Simulation summary

BC8 silicon (6 GPa) was studied in PET-OMAD-S (machine-learned potential), where its mean atomic volume equals 16.9 Å^3/atom. In the lab, Si (Ia-3) at ambient pressure shows a volume of 18.26 Å³/atom (diffraction).